Simulation summary

Compound & Space group & System & Functional & Remark & Result & expt. \\
\hline
Sc4C3 & #220 & Au_{Sc}, 1 of 16 replaced & r2SCAN+SOC & - & calculated maximum bandgap in the neighbourhood of the Fermi energy 0.565 eV; calculated gap between the highest occupied and lowest unoccupied levels 0.000 eV & - \\
InGaAl2P4 & P2221 & neutral In vacancy, 32-atom cell & HSE & - & calculated maximum bandgap in the neighbourhood of the Fermi energy 1.465 eV; calculated gap between the highest occupied and lowest unoccupied levels 0.000 eV & - \\
K2Hg2SO3Cl4 & #11 & v_{O}⁰ (2-fold site), 24-site supercell & HSE & - & calculated maximum bandgap in the neighbourhood of the Fermi energy 2.409 eV; calculated gap between the highest occupied and lowest unoccupied levels 2.409 eV & - \\
SrHfO3 & #167 & vanadium substitutional on hafnium, 1 of 6 replaced & B3PW91 & doubtful & calculated maximum bandgap in the neighbourhood of the Fermi energy 2.686 eV & undoped SrHfO3 (cubic perovskite, Pm-3m): band gap 6.1 eV \\
ZnGa2O4 spinel & - & C_{Zn}, 1 of 4 replaced & WC & - & calculated maximum bandgap in the neighbourhood of the Fermi energy 1.784 eV; calculated gap between the highest occupied and lowest unoccupied levels 0.400 eV & - \\
Mg2AgF5 & #63 & v_{F}⁰ (site 1 of 3), 48-site supercell & GGA-PBEsol & - & calculated maximum bandgap in the neighbourhood of the Fermi energy 1.068 eV; calculated gap between the highest occupied and lowest unoccupied levels 0.087 eV & - \\
In3GaS4 & #6 & v_{In}⁰ (site 1 of 3), 32-site supercell & HSE12s & doubtful & calculated maximum bandgap in the neighbourhood of the Fermi energy 0.980 eV & - \\
GdBiO3 & #8 & v_{Gd}⁰, 30-site supercell & DD-RSH-CAM & doubtful & calculated maximum bandgap in the neighbourhood of the Fermi energy 2.115 eV & undoped GdBiO3 (fluorite-type cubic, Fm-3m): band gap 2.25 eV (powder, UV-Vis diffuse reflectance) \\
Hg2SnSiAs4 & #82 & Li_{Hg} (site 2 of 2), 1 of 8 replaced & HSE & - & calculated maximum bandgap in the neighbourhood of the Fermi energy 0.337 eV; calculated gap between the highest occupied and lowest unoccupied levels 0.000 eV & - \\
HAlSO5 & C2/c & - & MGGAC & - & calculated maximum bandgap in the neighbourhood of the Fermi energy 7.243 eV; calculated gap between the highest occupied and lowest unoccupied levels 7.243 eV & - \\
Cu2ZnSnS4 & Pmn21 & As substituting for S (site 3 of 3), 1 in 16 & HSE & - & calculated maximum bandgap in the neighbourhood of the Fermi energy 1.019 eV; calculated gap between the highest occupied and lowest unoccupied levels 0.000 eV & - \\
Ti3GeO8 & #3 & - & GGA-PBEsol & - & calculated maximum bandgap in the neighbourhood of the Fermi energy 2.163 eV; calculated gap between the highest occupied and lowest unoccupied levels 2.163 eV & - \\
RaSnF6 & #148 & Li_{i}⁰, 24-site supercell & HISS & - & calculated maximum bandgap in the neighbourhood of the Fermi energy 5.454 eV; calculated gap between the highest occupied and lowest unoccupied levels 1.885 eV; net magnetic moment of the simulation cell (spin only) 1 μB; largest atomic spin magnetic moment 0.268 μB & - \\
CdSnGeO4 & Pmc21 & Al substituting for Ge, 1 in 4 & HSE & - & calculated maximum bandgap in the neighbourhood of the Fermi energy 1.194 eV; calculated gap between the highest occupied and lowest unoccupied levels 0.000 eV & - \\
GeO & - & F_{O} in a sheet, 1 of 16 replaced & r²SCAN & - & calculated maximum bandgap in the neighbourhood of the Fermi energy 1.598 eV; calculated gap between the highest occupied and lowest unoccupied levels 0.000 eV & - \\
Cd5Hg2S6Se & #44 & - & HSE & - & calculated maximum bandgap in the neighbourhood of the Fermi energy 1.179 eV; calculated gap between the highest occupied and lowest unoccupied levels 1.179 eV & - \\